| Crystal | Symmetry | Functional | Energy of formation [eV per atom] | measured |
|---|---|---|---|---|
| ytterbium trialuminide | Pm-3m | PBEsol | -0.38 | formation enthalpy -130 kJ/mol (powder, direct calorimetry) |
| In2Se2S | I41/amd | r²SCAN+rVV10 | -0.68 | - |
| ScCuSn | P63mc | HSE06 | -0.61 | - |
| ordered Na0.5Li3.5V4B9F | P3m1 | r²SCAN | -0.87 | - |